DFT results

## Pt2HfSe5Te [P3m1], (0001) biaxial strain, ε∥ = -2.4%, ε⊥ = 0
r2SCAN+D3(BJ) results
remark: doubtful: the gap is so narrow that the bands may be crossed or inverted
computed direct band gap: 0.921 eV

## HgCd3S3Te [R3m]
PET-OMAD-S (machine-learned potential) results
polycrystalline shear modulus in the Voigt-Reuss-Hill approximation: 15.31 GPa
Young's modulus (Voigt–Reuss–Hill average): 41.89 GPa
elastic stiffness coefficient c11: 78.38 GPa
elastic stiffness coefficient c12: 42.65 GPa
elastic stiffness coefficient c13: 37.85 GPa
elastic stiffness coefficient c33: 82.21 GPa

## Sn2AgPd2 [P3m1]
DFT-r2SCAN results
formation energy: -0.34 eV atom⁻¹

## NiPdGe [P4/nmm]
HISS results
computed bandgap energy: 0.00 eV

## SnHfCu [P6_3mc]
DFT-r2SCAN results
density: 10.88 g/cm^3
avg. NN distance rNN: 2.681 Å
cell length a: 4.447 Å
c: 6.428 Å
average nearest-neighbor distance at the 14-coordinate Hf site: 3.065 Å
measured: a = 4.437, c = 6.387 Å (polycrystal, powder X-ray diffraction)

## HfSe [P6_3/mmc]
DFT-PBEsol results
average volume per atom: 18.7 Å³ per atom

## Ti3B2 [P4/mbm], in the unit cell of V3B2
DFT-PBEsol results
electrical resistivity at 300 K: 30.4 micro-ohm cm

## CuBiZrS4 [Imma]
DFT-HSE06 results
computed bandgap energy: 0.99 eV

## Zn2TaSi [P4/mmm]
DFT-HSE06 results
mean density of states in a window of roughly ±0.2 eV centred on EF: 0.425 states/eV per atom
average electron speed at the Fermi level: 6.725 10⁵ m/s
polycrystalline shear modulus in the Voigt-Reuss-Hill approximation: 60.93 GPa
Young's modulus (Voigt–Reuss–Hill average): 159.9 GPa
elastic stiffness coefficient c11: 229.2 GPa
elastic stiffness coefficient c12: 97.11 GPa

## Zn2CuPd [P4/mmm]
DFT-PBEsol results
remark: without LO-TO splitting
ω_max(Γ): 224 1/cm

## Cd3MgSeTe3 [Pm]
MACE-MPA-0 (machine-learned potential) results
polycrystalline shear modulus in the Voigt-Reuss-Hill approximation: 12.24 GPa
Young's modulus (Voigt–Reuss–Hill average): 32.86 GPa
νH: 0.342
aggregate compressional wave velocity VP: 3.206 km/s
isotropic aggregate VS: 1.571 km/s
elastic Debye temperature θD: 161.4 K

## HgAg2GeS4 [I-42m]
MS2 results
average volume per atom: 23.1 Å³ per atom

## SbInS3 [R3c]
DFT-PBEsol results
hole conductivity effective mass (directional harmonic mean): 0.823 m_0
elastic stiffness coefficient c11: 65.35 GPa
elastic stiffness coefficient c12: 49.90 GPa
elastic stiffness coefficient c13: 27.43 GPa
elastic stiffness coefficient c33: 56.97 GPa

## TaGaBa2O6 [Fm-3m]
DFT (LDA) results
direction-averaged optical dielectric constant: 4.887
polarization-averaged long-wavelength refractive index: 2.211
Δn (ne − no): 0.000
wavenumber of the lowest-lying optical phonon at the Brillouin zone centre (negative if imaginary): 137.2 1/cm

## Pd2W [I4/mmm]
TM results
mean density of states in a window of roughly ±0.2 eV centred on EF: 0.666 states/eV per atom
average electron speed at the Fermi level: 1.937 10⁵ m/s

## Bi2S2Te [C2/m], -1.5% [100] uniaxial strain
r2SCAN+D3(BJ) results
cell length a: 7.091 Å
length of lattice vector b: 4.179 Å
c: 9.941 Å
density: 7.058 g/cm^3
avg. NN distance rNN: 2.830 Å
shortest S–neighbor distance in the first coordination shell: 2.732 Å

## Al2MoNaF6 [Fm-3m], in the unit cell of NaMoTl2F6
DFT-PBEsol results
highest spin magnetic moment among all atomic sites: 1.873 Bohr magnetons

## Bi2Mn2Sr [P-3m1], in the unit cell of CaMn2Bi2
WC results
mean density of states in a window of roughly ±0.2 eV centred on EF: 0.943 states/eV per atom
spin polarization near the Fermi level: -53.23 %
highest spin magnetic moment among all atomic sites: 4.221 Bohr magnetons

## Zn4CdS4Te [R3m]
DFT-HSE06 results
electron effective mass: 0.18 m_0

## CuAgTi2 [P4mm], in the unit cell of Hf2AgCu
DFT-HSE06 results
computed bandgap energy: 0.00 eV

## VPd2 [Immm], -2.4% uniaxial strain along [001]
DFT-r2SCAN results
remark: without LO-TO splitting
ω_max(Γ): 231 1/cm

## CsRbAl2S4 [C2], -1% uniaxial strain along [010]
MS0 results
strain energy: 0.226 meV atom⁻¹
uniaxial stress σ (positive in tension): -0.195 GPa

## Mg2CaSb2 [P-3m1], (0001) biaxial strain, ε = +2%
DFT (LDA) results
hole conductivity effective mass (directional harmonic mean): 0.190 m_0

## CoNi3Nb2 [R-3m]
HSE03 results
wavenumber of the lowest-lying optical phonon at the Brillouin zone centre (negative if imaginary): 22.63 1/cm

## Ir4Zr3HfAs4 [P-43m]
DFT-r2SCAN results
electron effective mass: 0.08 m_0

## RuTi2Si2 [Immm], (001) biaxial strain, ε = -0.8%
DFT-r2SCAN results
cell length a: 3.744 Å
length of lattice vector b: 5.048 Å
c: 7.669 Å
density: 5.796 g/cm^3
avg. NN distance rNN: 2.442 Å
shortest Ru–neighbor distance in the first coordination shell: 2.326 Å

## GaYCu2S4 [I-4], in the unit cell of Cu2InGaS4
DFT-HSE06 results
computed bandgap energy: 2.72 eV

## MgPb6Se7 [I4/mmm], in the unit cell of Pb6CdSe7
DFT-r2SCAN results
computed direct band gap: 0.930 eV

## stannite SnCdAg2Se4
DFT-r2SCAN results
wavenumber of the lowest-lying optical phonon at the Brillouin zone centre (negative if imaginary): 27.39 1/cm
lattice thermal conductivity at 300 K, averaged over x, y and z: 0.717 W m⁻¹ K⁻¹
lattice thermal conductivity perpendicular to the c axis at 300 K: 0.774 W m⁻¹ K⁻¹
c-axis lattice thermal conductivity at 300 K: 0.603 W m⁻¹ K⁻¹
average lattice thermal conductivity of the isotopically pure crystal at 300 K: 0.719 W m⁻¹ K⁻¹

## CoAuS2 [R-3m]
PET-OMat-S+D3(BJ) (machine-learned potential) results
elastic Debye temperature θD: 299.0 K

## Nb2AlLuO8 [Cm]
DFT (LDA) results
remark: doubtful: it includes the strain energy of another functional's geometry
formation energy: -3.26 eV atom⁻¹

## TiSi4C5 [I-4]
GFN1-xTB (tight binding) results
average volume per atom: 11.3 Å³ per atom